| formula | symmetry | method | calculated bandgap energy [eV] | experiment |
|---|---|---|---|---|
| rhombohedral PbF3 | R-3m | r2SCAN+rVV10 | 3.9 | - |
| monoclinic Li5In2Al3S10 | C2 | HSE06 | 4.0 | - |
| tetragonal KAlSe2 | I4/mcm | PBE | 2.8 | - |
| cubic Cs2NaBiCl6 | Fm-3m | HSE06 | 4.7 | optical gap 3.42 eV (UV-vis absorption) |
| monoclinic AgAuCl2 | C2/m | HSE06 | 3.3 | - |
| cubic Hf4Rh5Sn4 | P-43m | r²SCAN | 0.0 | - |
| K2Ni3Te4 | Fmmm | HSE06 | 1.0 | - |
| orthorhombic KIr4As2 | Cmmm | r²SCAN | 0.0 | - |
| monoclinic RbInP2O7 | P21/c | an optimally tuned hybrid with spin-orbit coupling | 8.1 | - |
| tetragonal KPb2F5 | I4/mcm | PBE | 4.0 | - |
| orthorhombic PdAu2O4 | Immm | HSE06 | 1.4 | - |
| tetragonal CuAlI4 | I-4 | HSE06 | 3.8 | - |
| triclinic Rb6La2I7Br5 | P1 | r2SCAN+rVV10 | 3.8 | - |
| trigonal Al2(BO3)F3 | P321 | HSE06 | 8.9 | - |
| titanite-type CaSi2O5 | - | r²SCAN | 5.8 | - |
| rhombohedral NaZn2GaSe4 | R-3m | HSE06 | 1.9 | - |
| Cs2HfBi2 | Ibam | HSE06 | 0.6 | - |
| tetragonal LaCuO2 | P4/nmm | r²SCAN | 0.9 | - |
| orthorhombic Ra2ScNbO6 | Cmm2 | HSE06 | 3.8 | - |
| ZnInSnN3 | Cm | HSE06 | 0.8 | - |
| chalcopyrite AgInSe2 | I-42d | HSE06+D3 | 1.0 | band gap 1.24 eV (chalcopyrite, direct) |
| hexagonal HfZrO2 | P-6 | HSE06 | 0.0 | - |
| tetragonal CsRbS | P4/nmm | r2SCAN+rVV10 | 2.7 | - |
| tetragonal NaZn2InSe4 | I-42m | r²SCAN | 1.7 | - |